{"compound": "c-boron phosphide", "lab value": "band gap = 2.0 eV (adamantine, 300 K); BP (F-43m): smallest direct gap = 4.25 eV (film, photo- and electroreflectance)", "method": "hybrid DFT (HSE06)", "computed least direct gap [eV]": 4.34, "computed band gap with spin-orbit coupling [eV]": 1.95}
{"compound": "GaAgOS", "space_group": "#14", "method": "r2SCAN shifted to the HSE06 gap", "refractive index at long wavelengths": 2.30, "electronic permittivity": 5.27, "refractive index at 589 nm": 2.48, "birefringence at long wavelengths": 0.165, "birefringence at 589 nm": 0.205, "onset of direct absorption at 1 per μm [eV]": 2.37}
{"compound": "C14H14Cl2Zr", "space_group": "#15", "method": "r2SCAN+rVV10", "field gradient Vzz (Zr) [×10²¹ V/m²]": 1.31, "field gradient's asymmetry (Zr)": 0.43, "quadrupole coupling size (Zr) [MHz]": 5.58, "highest NQR line (Zr) [MHz]": 1.62, "field gradient Vzz (Cl) [×10²¹ V/m²]": 8.31, "field gradient's asymmetry (Cl)": 0.84}
{"compound": "Ni9FeSi2", "space_group": "#123", "method": "DFT (r2SCAN)", "absorption of a small sphere in water (400 to 700 nm) [μm²/μm³]": 14, "absorption of a small sphere in water (700 to 1350 nm) [μm²/μm³]": 2.7}
{"compound": "MnRbH4", "space_group": "#12", "method": "DFT (r2SCAN)", "nearest neighbours (Mn–H) [Å]": 1.72, "nearest neighbours (Rb–H) [Å]": 2.84}
{"compound": "In2CaSe4", "space_group": "#66", "method": "r2SCAN+rVV10", "shear modulus [GPa]": 18.6, "Young's modulus [GPa]": 47.9, "Poisson ratio": 0.29, "density [g/cm³]": 5.08, "hydrostatic bulk modulus [GPa]": 36.1, "universal anisotropy index": 1.2}
{"compound": "Cr8VTa3", "space_group": "#156", "method": "DFT (r2SCAN)", "bulk modulus [GPa]": 255}
{"compound": "PuAg2KCl6", "space_group": "#148", "method": "r2SCAN+rVV10", "site moments (Pu) [μB]": 4.71}
{"compound": "Pd7SbAs2", "space_group": "#139", "method": "DFT (r2SCAN)", "electrons per atom (filled shells, As 4s)": 1.6, "band centre from the Fermi level (filled shells, As 4s) [eV]": -12.41, "electrons per atom (filled shells, As 4p)": 3.5, "band centre from the Fermi level (filled shells, As 4p) [eV]": -5.00}
{"compound": "C18H24N6O6S2", "space_group": "#2", "method": "r2SCAN+rVV10", "elastic constant (C44) [GPa]": 1.5, "elastic constant (C55) [GPa]": 4.2, "elastic constant (C66) [GPa]": 6.6, "elastic constant (C14) [GPa]": -1.1, "elastic constant (C15) [GPa]": -0.2, "elastic constant (C16) [GPa]": 2.3}
{"compound": "C6H10Cl6O2", "space_group": "P21/c", "method": "r2SCAN+rVV10", "formation energy [eV per atom]": -0.3}
{"compound": "SnMnLa2Se5", "space_group": "#36", "method": "r2SCAN+rVV10", "electrons per atom (filled shells, La 5d)": 1.8, "electrons per atom (filled shells, La 4f)": 0.2, "band centre from the valence band top (filled shells, La 4f) [eV]": -1.95, "electrons per atom (filled shells, Mn 3d)": 5.4, "band centre from the valence band top (filled shells, Mn 3d) [eV]": -3.01, "electrons per atom (filled shells, Sn 5s)": 1.9}
{"compound": "PH4Cl", "space_group": "P4/nmm", "lab value": "PH4Cl (phase not stated): formation enthalpy = -145.2 kJ/mol (298.15 K)", "method": "r2SCAN+rVV10", "formation energy [eV per atom]": -0.3}
{"compound": "Sn3AuPt4La2", "space_group": "#115", "method": "DFT (r2SCAN)", "electrons per atom (filled shells, La 5d)": 2.0, "band centre from the Fermi level (filled shells, La 5d) [eV]": -2.57, "electrons per atom (filled shells, La 4f)": 0.2, "band centre from the Fermi level (filled shells, La 4f) [eV]": -1.87, "electrons per atom (filled shells, Pt 5d)": 9.1, "band centre from the Fermi level (filled shells, Pt 5d) [eV]": -3.35}
{"compound": "InZrCo2", "space_group": "#225", "method": "DFT (r2SCAN)", "nearest neighbours (Co–In) [Å]": 2.73, "nearest neighbours (Co–Zr) [Å]": 2.73}
{"compound": "NiK2S2", "space_group": "#71", "method": "r2SCAN with spin–orbit coupling", "valence spin splitting [meV]": 0.00, "valence spin splitting coefficient α [eV Å]": 0.00, "conduction spin splitting [meV]": 0.00, "conduction spin splitting coefficient α [eV Å]": 0.00}
{"compound": "CmAtO5", "space_group": "#15", "method": "DFT (r2SCAN)", "electrons per atom (filled shells, O 2p)": 4.8, "band centre from the Fermi level (filled shells, O 2p) [eV]": -2.37}
{"compound": "SnAuPr", "space_group": "#194", "method": "DFT (r2SCAN)", "plasma frequency [eV]": 2.36, "rms Fermi velocity [×10⁵ m/s]": 3.97, "resistivity times mean free path [×10⁻¹⁶ Ω m²]": 45.4, "lowest plasma frequency [eV]": 1.52, "highest plasma frequency [eV]": 2.69, "resistivity times mean free path along best axis [×10⁻¹⁶ Ω m²]": 36.8}
{"compound": "SnBaPoO6", "space_group": "#149", "method": "r2SCAN with spin–orbit coupling", "valence spin splitting [meV]": 27, "conduction spin splitting [meV]": 0.00}
{"compound": "RbPuGeTe3", "space_group": "P21/m", "method": "r2SCAN+rVV10", "electrons per atom (filled shells, Rb 4p)": 6.0, "band centre from the valence band top (filled shells, Rb 4p) [eV]": -11.53, "electrons per atom (filled shells, Pu 6d)": 2.1, "electrons per atom (filled shells, Pu 5f)": 5.4, "band centre from the valence band top (filled shells, Pu 5f) [eV]": -0.73, "electrons per atom (filled shells, Ge 4s)": 1.7}
{"compound": "PuSrLiBr6", "space_group": "#163", "method": "hybrid DFT (HSE06)", "computed band gap [eV]": 3.4}
{"compound": "Zn5Ag4Ca2", "space_group": "#69", "method": "DFT (r2SCAN)", "width of hyperbolic range [eV]": 0.00, "mean interband ε2 from 800 to 2500 nm": 35}
{"compound": "V5Pr4Si4O22", "space_group": "#2", "method": "r2SCAN+U", "hole mass (at 13° from [1−10]) [m_e]": 1.6, "hole mass (at 3° from [110]) [m_e]": 2.0}
{"compound": "Sn5Ni3Sb", "space_group": "#10", "method": "DFT (r2SCAN)", "formation energy [eV per atom]": -0.1}